Ge₈S₃Se₄Te in #8, substitutional Cu impurity at the Ge site (Cu_Ge) (site 5 of 8), 1 in 24 / N12 (remark: doubtful: it relaxed to a cell whose proportions differ from the given one's by over 8%) / calculated maximum gap around the Fermi energy 0.315 eV / calculated HOMO-LUMO energy gap ΔEHL 0.000 eV
anti-bixbyite magnesium nitride / rev-vdW-DF2 / calculated maximum gap around the Fermi energy 1.694 eV / calculated HOMO-LUMO energy gap ΔEHL 1.694 eV; vs measured: band gap = 2.8 eV
KH2N in P21212 / HSE / calculated maximum gap around the Fermi energy 3.752 eV / calculated HOMO-LUMO energy gap ΔEHL 3.752 eV
In3GaSe4 in P1, neutral In-on-Ga antisite (site 1 of 2), 32-atom cell / HSE06+D3(BJ) / calculated maximum gap around the Fermi energy 1.300 eV / calculated HOMO-LUMO energy gap ΔEHL 1.300 eV
YSO in #64 / r2SCAN+D3(BJ)-ATM / calculated maximum gap around the Fermi energy 1.558 eV / calculated HOMO-LUMO energy gap ΔEHL 1.558 eV
HgZn₂Te₃ in #6, neutral vacancy on the Zn sublattice (V_Zn) (site 3 of 4), 24-atom cell / HSE / calculated maximum gap around the Fermi energy 1.204 eV / calculated HOMO-LUMO energy gap ΔEHL 0.000 eV
NaLiSiH₆ in #149, neutral vacancy on the H sublattice (V_H), 72-atom cell / HISS / calculated maximum gap around the Fermi energy 2.563 eV / calculated HOMO-LUMO energy gap ΔEHL 1.208 eV / total magnetic moment per cell 1 μB / largest local magnetic moment (spin contribution) 0.050 μB
BeCdSe₂ in #122 / evGW@r2SCAN / calculated maximum gap around the Fermi energy 2.969 eV / calculated HOMO-LUMO energy gap ΔEHL 2.969 eV
TiMn₂S₆, neutral vacancy on the S sublattice (V_S) (next to 2 Mn and 1 Ti) in a sheet, 27-atom cell / HISS / calculated maximum gap around the Fermi energy 0.794 eV / calculated HOMO-LUMO energy gap ΔEHL 0.794 eV / total magnetic moment per cell 20 μB / largest local magnetic moment (spin contribution) 3.904 μB
In₄Ga₄SSe₇ in #1, neutral vacancy on the Se sublattice (V_Se) (site 7 of 7), 32-atom cell / LDA / calculated maximum gap around the Fermi energy 0.373 eV / calculated HOMO-LUMO energy gap ΔEHL 0.373 eV
potassium metaantimonate (KSbO₃) in #227, substitutional Ti impurity at the Sb site (Ti_Sb), 1 in 8 / GGA-PBEsol / calculated maximum gap around the Fermi energy 1.620 eV / calculated HOMO-LUMO energy gap ΔEHL 0.000 eV
Cs2BrClF2 in I4mm, neutral Cl-on-Br antisite, 30-atom cell / DD-r2SCANH / calculated maximum gap around the Fermi energy 6.501 eV / calculated HOMO-LUMO energy gap ΔEHL 6.501 eV